Simulation summary

| compound | space group | case | functional | volume [Å³ per atom] | observed |
|---|---|---|---|---|---|
| cubic SrSnO3 | - | under 5 GPa | r2SCAN+SOC | 13.0 | SrSnO3 (Pnma) at ambient pressure: volume 13.13 Å³/atom (diffraction) |
| Ni-Mn-Zn compound NiMn2Zn | P4/mmm | - | revPBE | 13.4 | - |